Computed values

sapphire (aluminum oxide) by r²SCAN+D3(BJ) => volume 8.4 Å³ per atom [expt.: volume = 8.50 Å³/atom (diffraction)]
MgSn2Br6 [P-31m] by GGA-PBE => mean electron effective mass 0.34 electron masses
Cd₂HgTe₃ [I4̄m2], (100) surface, 7.1 Å film by HSE06@PBE => electron affinity 3.83 eV
ordered Hg₀.₅Mg₀.₅Te [R3m], (112̄0) surface, 9.2 Å film by GGA-PBEsol => surface energy 0.26 J/m²
Zn₂HfSnO₆ [P2₁/c] by MACE-MPA-0 (machine-learned potential) => volume 11.5 Å³ per atom
Y₂Pd₂Pb [P4/mbm], Pd_{Pb}⁰, 30-atom cell by GGA-PBEsol => density of states within about 0.4 eV of the Fermi level 0.547 states/eV per atom
wurtzite silicon carbide, (101̄0) surface, 8.0 Å film, hydrogen-capped by PBE0@PBE => computed smallest direct gap 4.908 eV [expt.: bulk SiC (3C, F-43m): smallest direct gap = 6.0 eV (298 K)]
CsLi₂Cl₃ [Cmcm], (110) surface, 14.6 Å film by GGA-PBEsol => surface energy 0.09 J/m²
ordered Cd₀.₅Mg₀.₃₇₅Zn₀.₁₂₅Se₀.₃₇₅Te₀.₆₂₅ [Pm] by GLLB-SC => mean electron effective mass 0.14 electron masses
hexagonal lanthanum(III) chloride [P6₃/m], (0001) surface, 6.6 Å film by GGA-PBE => electron affinity 3.60 eV
CaSi2, (11-20) film, about 8 Å thick by GGA-PBE => work function 3.82 eV
ordered In₂.₅Al₀.₅NSb₂ [Pm], Va_{N}⁰ (site 1 of 2), 24-atom cell by r²SCAN => density of states within about 0.4 eV of the Fermi level 0.224 states/eV per atom
cubic strontium stannate by GGA-PBE => lattice constant a 4.112 Å, density 6.074 g/cm³, mean distance to the nearest neighbour 2.226 Å, mean distance from Sr to its 12 nearest neighbours 2.908 Å [expt.: SrSnO3 (orthorhombic, Pnma): density = 6.56 g/cm³ (powder, X-ray density)]
PaPt₃ [P6₃/mmc], (0001) surface, 7.5 Å film by r²SCAN => computed band gap 0.00 eV
KRbHfCl₆ [F4̄3m] by GGA-PBE => mean electronic relative permittivity 2.732, long-wavelength refractive index (mean over directions) 1.653, birefringence (extraordinary less ordinary index) 0.000
SrMgCuSb₂ [P3m1], (112̄0) surface, 6.7 Å film by GGA-PBEsol => density of states within about 0.2 eV of the Fermi level 0.254 states/eV per atom
In₃AsSb₂ [Cm] by GGA-PBE => lattice constant a 7.940 Å, lattice constant b 13.80 Å, lattice constant c 4.572 Å
BaCdAsF [P4/nmm], In_{Cd}, 1 in 8 by GGA-PBE => substitution energy 0.86 eV
Ga₂AlP₃ [P3m1] by HSE06@PBE => computed smallest direct gap 2.842 eV
GeCrTe₃, two-dimensional crystal by HSE => electron affinity 4.23 eV
Cd6ZnHg3Se2Te8 [C2] by r²SCAN => mean electron effective mass 0.05 electron masses
HfTiC [Cmmm], (010) surface, 15.3 Å film by GGA-PBEsol => density of states within about 0.2 eV of the Fermi level 0.639 states/eV per atom
In2Ga3N5 [R3m], neutral N vacancy (site 1 of 5), 30-atom cell, from the pure elements by GGA-PBE (remark: doubtful: it includes the strain energy of another functional's geometry) => formation energy 0.63 eV
CdZrNi₂In [Cmmm] by MACE-MPA-0 (machine-learned potential) (remark: doubtful: it relaxed to a cell whose proportions differ from the given one's by over 8%) => formation energy -0.21 eV per atom